DFT results

Calculations on Rb2SCl6 (space group Fm-3m, #225) (uniaxial strain ε = +0.5% along [111]) with r2SCAN meta-GGA (remark: without LO-TO splitting) yield a top zone-centre optical mode of 342 cm^-1. Calculations on CuCd intermetallic (space group Pnma, #62) (in the PdCd lattice) with HSE06 hybrid DFT (remark: without LO-TO splitting) yield a top zone-centre optical mode of 150 cm^-1. With DFT (PBEsol), we obtain for strontium titanium tin oxide (Sr3Ti2SnO9) (space group P-3m1, #164) (uniaxial strain ε = -2.4% along [11-20]) a lowest zone-center optical phonon frequency (negative if imaginary) of -54.34 cm^-1, an average electronic part of the relative permittivity of 5.325 and a long-wavelength refractive index n∞ averaged over polarisation directions of 2.308. With HSE06 hybrid DFT, we obtain for Ti2Mo2CN3 (space group Imm2, #44) a calculated energy gap of 0.00 eV. With DFT-LDA, we obtain for zirconium molybdenum carbide (ZrMo2C2) (space group Immm, #71) a density of electronic states g(E) within roughly 0.2 eV on either side of the Fermi level of 0.571 states/eV per atom. With DFT (PBEsol), we obtain for Mg3Ir2PtIn3 intermetallic (space group P-62m, #189) a density of electronic states g(E) within roughly 0.2 eV on either side of the Fermi level of 0.442 states/eV per atom, an arithmetic mean of the Voigt and Reuss shear moduli of 46.62 GPa, a Hill-averaged Young's modulus of 123.6 GPa, a C11 of 200.6 GPa, a C12 of 99.23 GPa and a C13 of 86.41 GPa. Calculations on 2H-WSe2 (strained +2.25% in shear between [1-100] and [11-20]) with rVV10 (remark: without LO-TO splitting) yield a top zone-centre optical mode of 290 cm^-1. When unstrained WSe2 (P63/mmc) is measured, the highest zone-centre phonon is 310 cm⁻¹ (resonant Raman scattering). Calculations on TaNb5AsP5 (space group Imm2, #44) with HSE06 hybrid DFT yield a calculated energy gap of 0.00 eV. With HISS, we obtain for ilmenite ZnSnO3 (uniaxial strain ε = +1.2% along [0001]) a cell volume per atom of 11.3 Å³/atom. With DFT (PBEsol), we obtain for yttrium selenide (Y2Se3) (space group P-3m1, #164) a static εr of 22.7. Calculations on Ag2AuTlTiTe4 (space group P-42m, #111) with optB88-vdW yield a harmonic mean of the directional hole effective masses of 0.413 m₀, a C11 of 41.04 GPa, a C12 of 27.97 GPa, a C13 of 27.90 GPa and a C33 of 40.58 GPa. Calculations on gallium aluminum nitride (GaAl4N5) (space group R3m, #160) (pressurized to 4 GPa) with WC yield a calculated energy gap of 2.81 eV. With BEEF-vdW, we obtain for GaAl3N4 (space group R3m) (+1% biaxial strain in the (0001) plane) a cell volume per atom of 11.2 Å³/atom. Calculations on CuYSn intermetallic (space group P63mc, #186) with DFT (PBEsol) yield a density of electronic states g(E) within roughly 0.2 eV on either side of the Fermi level of 0.165 states/eV per atom. Calculations on potassium thallium sulfide (KTlS5) (space group Cm, #8) with DFT (PBEsol) yield a me* of 0.72 m₀. Calculations on rutile SnO2 (space group P42/mnm) with vdW-DF-C09 yield a calculated energy gap of 0.24 eV. Experiment gives it a band gap of 3.6 eV (n-type).